DFT results

formula & space group & theory & remark & result & expt. \\
\hline
CdC$_{4}$N$_{2}$H$_{4}$Cl$_{2}$ & C2/m & r2SCAN+rVV10 & - & volume 12.6 Å³ per atom & volume = 12.78 Å³/atom (295 K, diffraction) \\
Ba$_{2}$Ni$_{5}$Ge$_{4}$ & C2/m & r2SCAN meta-GGA & - & energy of formation -0.47 eV per atom & - \\
MgPd14Sn & P4/mmm & r2SCAN meta-GGA & - & volume 15.2 Å³ per atom & - \\
Zr3CoN & Cmcm & r2SCAN meta-GGA & the magnetic order is undecided & largest atomic moment 1.13 μB; magnetisation 0.11 T; size of the spin polarisation at Fermi level 7 %; lead of parallel spins over the best other order 3 meV per magnetic atom & - \\